Computed values

At the r2SCAN+U shifted to the HSE06 gap level, tetragonal FeRhNbO6 (P4_2nm) shows a refractive index at long wavelengths of 2.95, an electronic permittivity of 8.70, a refractive index at 589 nm of 3.51, a birefringence at long wavelengths of 0.028, a birefringence at 589 nm of 0.197 and an onset of direct absorption at 1 per μm of 1.55 eV.
At the r2SCAN+U level, orthorhombic CsMn2V2O7Cl (Pma2) shows a bulk over shear modulus of 2.44, a longitudinal sound speed of 4.26 km/s, a transverse sound speed of 2.19 km/s, a mean sound speed of 2.46 km/s, a Debye temperature of 285 K and a minimum lattice thermal conductivity of 0.73 W/(m K).
At the r2SCAN level, rhombohedral Mg2Sc3CrS8 (R-3m) shows an electron effective mass of 1.50 electron masses.
According to r2SCAN+rVV10, monoclinic C2H4O (P2_1/c) has an electron effective mass of 0.84 electron masses.
At the r2SCAN level, NbV2B (Cmcm) shows a nearest neighbours (V–B) of 2.24 Å and a nearest neighbours (Nb–B) of 2.48 Å.
At the r2SCAN level, tetragonal Pa2FePt3Si4 (P-4m2) shows a nearest neighbours (Pt–Si) of 2.40 Å, a nearest neighbours (Fe–Si) of 2.42 Å and a nearest neighbours (Pa–Fe) of 3.11 Å.
According to r2SCAN, monoclinic CuInGa3 (P2_1/m) has a states at the Fermi level of 0.32 per eV per atom.
At the r2SCAN level, tetragonal Sc2MgRh5Si2 (P4/mbm) shows a width of hyperbolic range of 0.00 eV and a mean interband ε2 from 800 to 2500 nm of 38.
At the r2SCAN level, orthorhombic Ba3Pd4As4 (Pmmm) shows an interband ε2 (3 eV) of 8.6 and an interband ε2 (5 eV) of 6.7.
According to r2SCAN, monoclinic TlPb2OsO6 (P2_1/c) has a formation energy of -1.13 eV per atom.
At the r2SCAN+U shifted to the HSE06 gap level, monoclinic CrMoO4 (C2/c) shows a refractive index at long wavelengths of 2.45, an electronic permittivity of 6.02, a refractive index at 589 nm of 2.84, a birefringence at long wavelengths of 0.367, a birefringence at 589 nm of 0.433 and an onset of direct absorption at 1 per μm of 2.22 eV.
At the r2SCAN level, KCdZn2(BO3)2F (P-31c) shows a volume of 12.7 Å³ per atom. As measured, it has a volume of 12.81 Å³/atom (295 K, diffraction).
At the HSE06 level, pyrite-type CdSe2 shows a computed band gap of 1.50 eV.
According to r2SCAN+rVV10, triclinic C8H10MnN12 (P-1) has an elastic constant (C11) of 38.3 GPa, an elastic constant (C12) of 7.1 GPa, an elastic constant (C13) of 6.4 GPa, an elastic constant (C22) of 19.4 GPa, an elastic constant (C23) of 16.2 GPa and an elastic constant (C33) of 57.9 GPa.
At the r2SCAN level, orthorhombic Ti6TaIn5 (Cmmm) shows a computed band gap with spin-orbit coupling of 0.00 eV.
According to r2SCAN, trigonal Mg2Ag9Al4 (P-3m1) has a mean Bader basin volume (Mg) of 5.9 Å³, a mean Bader basin volume (Ag) of 20.4 Å³ and a mean Bader basin volume (Al) of 15.1 Å³.
According to r2SCAN, t-hafnia has a bulk over shear modulus of 3.16, a longitudinal sound speed of 5.22 km/s, a transverse sound speed of 2.46 km/s, a mean sound speed of 2.77 km/s, a Debye temperature of 370 K and a minimum lattice thermal conductivity of 1.1 W/(m K). Measurements on HfO2 (P21/c) find a Debye temperature of 484 K (polycrystal, from elastic constants, from sonic-resonance elastic moduli).
According to r2SCAN, orthorhombic Rh2Al (Cmcm) has a states at the Fermi level of 0.66 per eV per atom.
At the r2SCAN level, tetragonal Hf4NiAs (I422) shows a colour CIELAB (L*) of 75, a colour CIELAB (a*) of 3, a colour CIELAB (b*) of 2 and a colour CIELAB (C*) of 3.
At the r2SCAN + SOC level, orthorhombic Sr3Fe2O5 (Immm) shows a magnetic anisotropy constant of 0.0085 MJ/m³ and a magnetic anisotropy energy of 0.0038 meV per magnetic atom.
According to r2SCAN, orthorhombic Cr3Fe (Cmmm) has an absorption of a small sphere in water (400 to 700 nm) of 8.7 μm²/μm³ and an absorption of a small sphere in water (700 to 1350 nm) of 3.9 μm²/μm³.
At the HSE06 level, monoclinic Ba2CaB2S6 (C2/m) shows a computed band gap of 3.15 eV.
At the r2SCAN+U level, monoclinic Na3FeIn2O6 (C2/m) shows a Curie Weiss temperature of -11 K.
At the r2SCAN level, tetragonal Ca3Mg4 (I4/mmm) shows a shear modulus of 18.3 GPa, a Young's modulus of 44.8 GPa, a Poisson ratio of 0.23, a density of 1.71 g/cm³, a hydrostatic bulk modulus of 27.3 GPa and a universal anisotropy index of 1.6.